First-principles data

| formula | space group | system | functional | remark | result | measured |
|---|---|---|---|---|---|---|
| CaF2 | Fm-3m | - | DFT-PBE | - | hole eff. mass (directional harmonic avg.) 2.028 m₀ | - |
| Ag2In | Cm | - | DFT (LDA) | - | volume per atom 17.9 A^3/atom | - |
| cubic BaZrO3 | Pm-3m | - | DFT-PBE | doubtful | hole eff. mass (directional harmonic avg.) 1.266 m₀ | - |
| MoSSe | P6_3mc | - | LDA+SOC | - | volume per atom 18.1 A^3/atom | - |
| SiGe | P-3m1 | - | Tersoff (force field) | - | lowest ω_opt(Γ) (< 0 if imaginary) 60.71 cm⁻¹ | - |
| Sc2GaN3 | P-3m1 | +1.2% (0001) biaxial strain | DFT-PBEsol | - | electron effective mass 0.39 m₀ | - |
| B2 RuGa | Pm-3m | - | DFT-PBEsol | - | average DOS within approximately ±0.2 eV of the Fermi level 0.869 states/eV per atom; Fermi velocity averaged over the Fermi surface 4.931 10⁵ m/s; ħω_p (directional average) 7.529 eV; direction-averaged resistivity scaling figure of merit (ρ0λ) 5.704 10⁻¹⁶ Ω m² | - |
| 4H-SiC | - | -0.8% (11-20) biaxial strain | DFT-PBEsol | - | εzz (z normal to the (11-20) plane) 0.301 % | - |
| ordered Mo0.5W0.5B4 | C2/m | - | DFT-PBEsol | - | volume per atom 8.4 A^3/atom | - |
| HfNbN2 | C2/m | constrained to the HfZrN2 lattice | DFT-PBEsol | - | average DOS within approximately ±0.2 eV of the Fermi level 0.246 states/eV per atom | - |
| Co2RuAl | Fm-3m | - | DFT-PBEsol | - | E_form -0.13 eV per atom | - |
| WMo2ReS8 | Pmm2 | +3% uniaxial deformation along [100] | r2SCAN+D3(BJ) | - | lattice parameter a 3.259 angstrom; cell length b 12.22 angstrom; length of lattice vector c 5.464 angstrom; mass per unit volume 6.245 g cm⁻³; average nearest-neighbour interatomic distance 2.387 angstrom; shortest bond length from Re to its first coordination sphere 2.358 angstrom | - |
| Ga2AlP2As | P3m1 | pressurized to 4 GPa | SCAN | - | volume per atom 20.4 A^3/atom | - |
| Ti3SiC4 | P-43m | on the lattice of Sn3SiC4 | DFT-r2SCAN | - | hole eff. mass (directional harmonic avg.) 1.552 m₀ | - |
| Te | C2/m | - | PBE+D3(BJ) | doubtful | lattice parameter a 7.647 angstrom; cell length b 4.449 angstrom | - |
| SnZrS4 | - | 2D form | DFT-PBE | - | conduction band minimum below the vacuum level 6.47 eV | - |
| SnZnSe2 | - | 2D form, constrained to the SnZnS2 lattice | HSE06@PBE | - | calculated VBM–CBM gap 1.62 eV | - |
| In4TeSe2S | P3m1 | - | SevenNet-0+D3(BJ) (machine-learned potential) | - | E_form -0.45 eV per atom | - |
| MgSb2TiS6 | R3 | - | DFT-PBEsol | without LO-TO splitting | ω_max(Γ) 339 cm⁻¹ | - |
| Li2MnCl4 | Fmmm | +1.5% (001) biaxial strain | MACE-MPA-0 (machine-learned potential) | - | strain energy 1.733 meV/atom; mean in-plane stress σ∥ (positive = tensile) 0.884 GPa | - |
| ordered Ge0.25Si0.75 | Fmm2 | -1.5% uniaxial deformation along [001] | Tersoff (force field) | - | lowest ω_opt(Γ) (< 0 if imaginary) 206.2 cm⁻¹ | - |
| GaS | R-3m | -2% uniaxial deformation along [1-100] | PET-MAD-S 1.6+D3(BJ) (machine-learned potential) | - | lowest ω_opt(Γ) (< 0 if imaginary) 74.68 cm⁻¹ | - |
| B2 LaMg | Pm-3m | - | DFT (LDA) | - | average DOS within approximately ±0.2 eV of the Fermi level 0.975 states/eV per atom; Fermi velocity averaged over the Fermi surface 3.762 10⁵ m/s | - |
| Ga6TeSe2S3 | - | 2D form | optB88-vdW | doubtful | E_vac − E_VBM 6.02 eV | - |
| PtCu6 | R-3m | pressurized to 10 GPa | DFT-PBEsol | - | average DOS within approximately ±0.2 eV of the Fermi level 0.314 states/eV per atom | - |
| TiTaRu2 | P4/mmm | +2% biaxial strain in the (110) plane | DFT-PBEsol | - | lattice parameter a 3.064 angstrom; length of lattice vector c 6.426 angstrom; mass per unit volume 11.87 g cm⁻³; average nearest-neighbour interatomic distance 2.642 angstrom; shortest bond length from Ti to its first coordination sphere 2.621 angstrom; d_max from Ti to its first coordination shell 2.693 angstrom | - |
| TiTaO4 | Cmmm | constrained to the TiVO4 lattice | DFT-r2SCAN | - | average DOS within approximately ±0.2 eV of the Fermi level 0.519 states/eV per atom | - |
| CaZnO2 | R3m | - | DFT-PBEsol | - | ε(0) 10.1 | - |
| BN | P-6m2 | atoms initially in the WC-type arrangement | rev-vdW-DF2 | - | volume per atom 5.9 A^3/atom | BN (F-43m): volume = 5.91 Å³/atom (diffraction) |
| Zr2Fe3Ga | P6_3/mmc | - | PW91 | - | total magnetic moment per atom 0.63 Bohr magnetons per atom | - |
| RbCdScN2 | P-4m2 | - | DFT-PBE | - | single-crystal elastic constant C13 10.31 GPa; single-crystal elastic constant C33 70.44 GPa; single-crystal elastic constant C44 2.83 GPa; νH 0.330 | - |
| Re2SSeTe2 | P3m1 | - | TPSS | - | average DOS within approximately ±0.2 eV of the Fermi level 0.842 states/eV per atom | - |